Calculated properties

InBi (indium bismuthide) in P4/nmm, tetragonal
functional: WC
near-Fermi-level density of states (DOS, window half-width ≈ 0.2 eV): 0.291 states/eV per atom
Fermi velocity averaged over the Fermi surface: 6.597 10⁵ m/s

wurtzite zinc telluride in P6_3mc, hexagonal, -2.4% isotropic strain within the (10-10) plane
functional: HSE06
computed electronic band gap: 2.17 eV
measured: ZnTe (P63mc): band gap = 2.3 eV (nanostructure, micro-photoluminescence of single nanowires at room temperature)